With PBEsol, we obtain for AlFe5Ni6 (Immm) a DOS near E_F (about ±0.4 eV) of 0.795 states/eV per atom, a spin polarisation near the Fermi level of -33.05 %, a polycrystalline shear modulus in the Voigt-Reuss-Hill approximation of 99.10 GPa, a VRH Young's modulus of 256.1 GPa, a largest atomic spin magnetic moment of 2.661 μB and a Poisson's ratio (Voigt–Reuss–Hill average) of 0.292.
Calculations on ordered LiCNSe0.5S0.5 (Pm) with PBEsol yield a mean distance between the Li site and its first-shell neighbors of 1.919 Å.
With PBEsol, we obtain for ordered HfZr0.25Ti0.75O (Cm) (biaxial ε_∥ = +0.8%, (010) plane) a DOS near E_F (about ±0.4 eV) of 0.385 states/eV per atom, an E_strained − E_unstrained of 1.966 meV atom⁻¹ and a mean in-plane normal stress in the tension-positive convention of 2.949 GPa.
With PBEsol, we obtain for Co2Cu3Ni6Ru4 (C2/m) (uniaxially strained by -1.5% along [010]) a maximum first-shell bond length around cobalt of 2.566 Å and an avg. transverse strain ε_T of 0.463 %.
With r²SCAN+D4, we obtain for CH4N2S (P21/c) (at a pressure of 4 GPa) an effective mass of electrons of 1.32 mₑ.
Calculations on PdRb2SSe (C2/m) (ordering with C2/m symmetry, 50% of pairs unlike) with HSE06 yield a volume per atom of 28 Å3/atom.
With HISS, we obtain for Ir5RuSi4Ta2 (I4/mmm) a volume per atom of 13 Å3/atom.
Calculations on ClFeLaNb2O7 (P4/mmm) with r²SCAN-L yield a DOS near E_F (about ±0.4 eV) of 0.126 states/eV per atom, a spin polarisation near the Fermi level of -71.36 % and a largest atomic spin magnetic moment of 3.579 μB.
Calculations on HfWO5 (Pm) with PBEsol yield a volume per atom of 14 Å3/atom.
Calculations on orthorhombic Cu2GeSe3 (Imm2) (uniaxially strained by +1.5% along [010]) with PET-OMat-S (machine-learned potential) yield a volume per atom of 22 Å3/atom. When unstrained Cu2GeSe3 (Cc) is measured, the volume is 21.48 Å³/atom (293 K, diffraction).
Calculations on Fe5Ta3 (R32) with LAK (remark: doubtful: it includes the strain energy of another functional's geometry) yield an E_form of 0.2 eV per atom.
With PBEsol, we obtain for ordered Al0.25In0.5Ga0.25P0.75Sb0.25 (Pm) (biaxial ε_∥ = +1.6%, (001) plane) a theoretical smallest valence-to-conduction band gap at the same k-point of 0.365 eV.